First-principles data

CrMo3O12 (Pm) by r2SCAN+rVV10 => theoretical smallest direct gap 1.714 eV
cubic BaTiO3 (Pm-3m), +1.5% biaxial strain in the (110) plane, other dimensions held by PW91 => theoretical smallest direct gap 1.812 eV; vs experiment: unstrained BaTiO3 (Pm-3m): band gap = 3.41 eV (thermal gap from high-temperature equilibrium conductivity (above 600 C), conductivity minimum vs PO2)
mercury(II) sulfate (F-43m) by GW (G0W0@PBEsol) => theoretical smallest direct gap 4.779 eV
Hg1 Pb1 S1 Se1 (P3m1) by HSE03 => theoretical smallest direct gap 1.088 eV
N2 O1 Ti2 (Cmc2$_1$) by LDA+U => theoretical smallest direct gap 2.192 eV
cubic strontium hafnium oxide by HSEsol => theoretical smallest direct gap 5.585 eV; vs experiment: SrHfO3 (Pnma): band gap = 6.1 eV (film, spectroscopic ellipsometry)
zinc monoxide, -1.2% uniaxial strain along [0001] by GW (G0W0@PBEsol) => theoretical smallest direct gap 1.921 eV; vs experiment: unstrained ZnO (P63mc): band gap = 3.2 eV (bulk)
Ge1 Mg2 O6 Sn1 (R3) by HSE06@PBE => theoretical smallest direct gap 4.309 eV
zinc-blende mercury(II) telluride by PBE0 => theoretical smallest direct gap 0.639 eV; vs experiment: band gap = 0.0 eV (zincblende, 298 K, zero-gap, direct)
K3ZnH5 (I4/mcm), -0.75% biaxial strain in the (001) plane by HSE06@PBE => theoretical smallest direct gap 4.857 eV
inverse perovskite Ba$_3$PbO, -2.4% biaxial strain in the (001) plane by B3LYP => theoretical smallest direct gap 0.562 eV
Ba1 Ce1 Na1 O6 Sb1 (F-43m), -1.5% uniaxial strain along [111] by r2SCANh => theoretical smallest direct gap 3.427 eV
Pb2ZrTiO6 (Amm2) by HSE06 hybrid DFT => theoretical smallest direct gap 3.272 eV
Ge1 O8 Zr3 (I-42m), +1.6% biaxial strain in the (001) plane, other dimensions held by PW91 => theoretical smallest direct gap 3.971 eV
wurtzite zinc monoselenide, +0.75% biaxial strain in the (0001) plane by rSCAN => theoretical smallest direct gap 1.914 eV; vs experiment: unstrained ZnSe (wurtzite, P63mc): band gap = 2.8 eV (300 K, direct)
Ag1 Li5 Te3 (P-62m) by DFT (PBEsol) (remark: doubtful: the gap is so narrow that the bands may be crossed or inverted) => theoretical smallest direct gap 0.568 eV
CaPbTe2 (P4/mmm), +2.4% biaxial strain in the (001) plane, other dimensions held by PBE0@PBE => theoretical smallest direct gap 2.083 eV
ordered Ga$_{0.5}$Al$_{0.5}$N (P3m1) by PBE0@PBE => theoretical smallest direct gap 4.640 eV
cubic lanthanum aluminium oxide (Pm-3m), +0.75% biaxial strain in the (001) plane by BLYP+D4 => theoretical smallest direct gap 3.731 eV; vs experiment: unstrained LaAlO3 (rhombohedral perovskite, R-3c): band gap = 5.5 eV (single crystal, 300 K, VUV optical absorption)
MgO (Fm-3m), -2.4% uniaxial strain along [111] by DFT (PBE) => theoretical smallest direct gap 5.101 eV; vs experiment: unstrained MgO (Fm-3m): band gap = 7.8 eV (direct)
Ge1 In2 Mg1 O6 (P-6m2) by LAK => theoretical smallest direct gap 0.867 eV
Bi3 Ge1 Sb1 Te7 (P3m1) by r2SCAN+rVV10 => theoretical smallest direct gap 0.651 eV
ordered Sn$_{0.2}$Ge$_{0.4}$Si$_{0.4}$ (Cm) by DFT (PBE) => theoretical smallest direct gap 0.550 eV
thallium gallium ditelluride (I4/mcm) by HSE06@PBE => theoretical smallest direct gap 0.614 eV
silicon(IV) oxide (I4$_1$/amd) by r2SCAN+D4 => theoretical smallest direct gap 8.053 eV; vs experiment: SiO2 (P42/mnm): optical gap = 8.75 eV (single crystal, 290 K, optical absorption threshold)
Ge1 Hf5 N8 (Pm) by PBE0 => theoretical smallest direct gap 3.126 eV
Al2S2Te (I41md) by HSE06@PBE => theoretical smallest direct gap 3.682 eV
ordered MgSe$_{0.4}$Te$_{0.6}$ (C2/m), +1.12% shear strain between [100] and [010] by PBEsol+D3(BJ) => theoretical smallest direct gap 0.897 eV
aluminium arsenide by GW (G0W0@PBE) => theoretical smallest direct gap 2.717 eV; vs experiment: smallest direct gap = 3.02 eV
HgInGaTe4 (I-4), +2.25% biaxial strain in the (001) plane, other dimensions held by DFT-LDA => theoretical smallest direct gap 0.421 eV
WMoTe4, sheet, +1.5% uniaxial strain along a shortest lattice vector by HSE03 => theoretical smallest direct gap 1.320 eV
Ge1 O8 Si1 Zr2 (Cmm2) by DFT-LDA => theoretical smallest direct gap 2.451 eV